Simulation summary

Task: estimate the HSE06 hybrid DFT result for Ti2W10Al3Cu (space group Fmm2, No. 42) ((001) biaxial strain, ε = +4.5%).
Answer: density of states within about 0.4 eV of the Fermi energy 0.567 states/eV per atom, elastic strain energy 87.78 meV/atom and average in-plane stress (tensile positive) 19.07 GPa

Q: What does WC give for Mn3Fe2Pd (space group P3m1, No. 156) (remark: not the ground state)?
A: The density of states within about 0.2 eV of the Fermi energy is 1.376 states/eV per atom, the electron spin polarization in an energy window around EF is -21.61 % and the maximum site-projected spin moment is 3.362 μ_B.

Q: What does GLLB-SC give for NaAgI6 (space group P-1) (+1.5% biaxial strain in the (001) plane) (remark: doubtful)?
A: The hole effective mass mh* harmonically averaged over directions is 0.467 m₀.

Task: estimate the DFT-LDA result for calcium molybdate (space group I4_1/a, No. 88) (at 16 gigapascals) (remark: doubtful).
Answer: hole effective mass mh* harmonically averaged over directions 2.704 m₀

Q: What does SevenNet-l3i5+D3(BJ) (machine-learned potential) give for CdHg3MgTe5 (space group R3m, No. 160) (at 4.5 gigapascals)?
A: The average volume per atom is 31.6 Å³ per atom.

Task: estimate the HSE03 result for SnO2 (space group P1).
Answer: computed band-gap energy 3.71 eV
As measured, SnO2 (rutile, P42/mnm) has a band gap of 3.54 eV (298 K, direct).

Task: estimate the r2SCAN meta-GGA result for aluminum.
Answer: bulk modulus B 93 GPa
As measured, it has a bulk modulus of 75.9 GPa (single crystal, from literature single-crystal elastic constants).

Q: What does r2SCAN meta-GGA give for Zr2PtNiSi4 (space group Pm) (-1.5% biaxial strain in the (100) plane)?
A: The density of states within about 0.2 eV of the Fermi energy is 0.507 states/eV per atom, the elastic strain energy is 5.106 meV/atom and the average in-plane stress (tensile positive) is -3.428 GPa.

Task: estimate the GW (G0W0 from r2SCAN) result for 4H-zinc(II) selenide (space group P6_3mc, No. 186) (P63mc (form 2) before relaxation).
Answer: computed band-gap energy 2.60 eV
Experiment gives ZnSe (F-43m) a band gap of 2.69 eV.

Q: What does r2SCAN meta-GGA give for Na2Ni3O4 (space group Immm, No. 71)?
A: The hole effective mass mh* harmonically averaged over directions is 1.104 m₀.

Task: estimate the EAM (force field) result for Mg4Pt2PdAg (space group R-3m).
Answer: lowest optical phonon frequency at Γ (imaginary shown as negative) 65.47 cm⁻¹

Q: What does r2SCAN+D3(BJ) give for In7GaSe4S4 (space group P3m1) (+3% biaxial strain in the (0001) plane, other dimensions held)?
A: The nearest-neighbor distance averaged over all atoms is 2.593 Å, the smallest first-neighbour distance of gallium is 2.479 Å and the longest Ga–neighbour distance in the first coordination sphere is 2.632 Å.

Q: What does PBEsol+D3(BJ) give for AsS3F (space group Pc, No. 7) (constrained to the PS3F lattice)?
A: The CBM effective mass is 1.05 m₀.

Q: What does r2SCAN meta-GGA give for tungsten carbide (space group P4/nmm, No. 129) ((100) biaxial strain, ε = +2.25%)?
A: The computed band-gap energy is 0.00 eV.
Experiment gives unstrained WC (P-6m2) a band gap of 0 eV (a metal, no gap).

Task: estimate the DFT-LDA result for ScCd2Zn (space group Fm-3m, No. 225) (constrained to the ScAu2Zn lattice).
Answer: density of states within about 0.2 eV of the Fermi energy 0.314 states/eV per atom and Fermi velocity averaged over the Fermi surface 7.587 10⁵ m/s

Task: estimate the MACE-MPA-0 (machine-learned potential) result for In5Ga3As8 (space group C2/m, No. 12).
Answer: average volume per atom 21.7 Å³ per atom

Task: estimate the WC result for NaCuSe (space group P63/mmc).
Answer: C33 39.14 GPa, C44 16.70 GPa, VRH Poisson's ratio 0.267, longitudinal wave velocity of the polycrystalline aggregate 4.099 km s⁻¹, S-wave velocity of the polycrystalline material 2.313 km s⁻¹ and θD^el 281.8 K

Q: What does r2SCAN meta-GGA give for zinc germanium nitride (space group R-3m, No. 166)?
A: The mass density is 5.139 g cm⁻³ and the cell parameter a is 3.371 Å.

Q: What does PET-MAD-S 1.6 (machine-learned potential) give for MgCd4Zn3Te8 (space group P3m1, No. 156)?
A: The arithmetic mean of the Voigt and Reuss shear moduli is 14.80 GPa, the Hill-averaged Young's modulus is 39.51 GPa, the C11 is 60.92 GPa, the C12 is 30.25 GPa, the C13 is 25.93 GPa and the C33 is 74.49 GPa.

Task: estimate the GGA-PBEsol result for LTO lanthanum cuprate (+3% [010] uniaxial strain).
Answer: average volume per atom 13.5 Å³ per atom
In the lab, unstrained La2CuO4 (Cmce) shows a volume of 13.58 Å³/atom (diffraction).

Task: estimate the AM05 result for Zn3HgSe4 (space group Pmm2, No. 25).
Answer: computed band-gap energy 0.53 eV

Task: estimate the r2SCAN+D3(BJ) result for Hf3Te2 (space group I4/mmm, No. 139) ((001) biaxial strain, ε = +2.4%).
Answer: density of states within about 0.2 eV of the Fermi energy 0.487 states/eV per atom, elastic strain energy 19.15 meV/atom and average in-plane stress (tensile positive) 4.863 GPa

Task: estimate the r2SCAN meta-GGA result for GdAgOSe (space group P4/nmm, No. 129) (constrained to the LaAgOSe lattice).
Answer: maximum site-projected spin moment 6.755 μ_B

Task: estimate the DD-PBE0 result for C7H3ClN2O2 (space group P-1).
Answer: computed band-gap energy 5.30 eV

Q: What does PET-OMAD-S (machine-learned potential) give for GaIn3P2Sb2 (space group Amm2, No. 38)?
A: The average volume per atom is 28.3 Å³ per atom.

Task: estimate the MACE-MPA-0 (machine-learned potential) result for Cs2MoBr5I (space group I4mm, No. 107) ((001) biaxial strain, ε = -1.5%).
Answer: elastic strain energy 0.934 meV/atom and average in-plane stress (tensile positive) -0.271 GPa

Task: estimate the PET-MAD-S 1.6 (machine-learned potential) result for InAl2GaAs2Bi2 (space group Cm, No. 8).
Answer: average volume per atom 28.6 Å³ per atom

Task: estimate the HSE06+D3(BJ) result for C8H10N2O6 (space group P1) (+2.4% uniaxial strain along [100], other dimensions held).
Answer: computed minimum direct band gap 4.603 eV

Q: What does GGA-PBEsol give for Al3Cu4 (space group I4/mmm, No. 139) (remark: without LO-TO splitting)?
A: The highest optical phonon frequency at Γ is 374 cm⁻¹.

Q: What does PET-OMat-S (machine-learned potential) give for Ta7Ni (space group Im-3m)?
A: The longitudinal wave velocity of the polycrystalline aggregate is 3.941 km s⁻¹, the S-wave velocity of the polycrystalline material is 1.585 km s⁻¹ and the θD^el is 206.5 K.

Q: What does CHGNet 0.3.0 (machine-learned potential) give for Ti3Co2PtSi3 (space group Cm, No. 8) (+1% [001] uniaxial strain)?
A: The average volume per atom is 15.1 Å³ per atom.

Task: estimate the N12 result for BiAs7S12 (space group Pm, No. 6).
Answer: computed band-gap energy 1.05 eV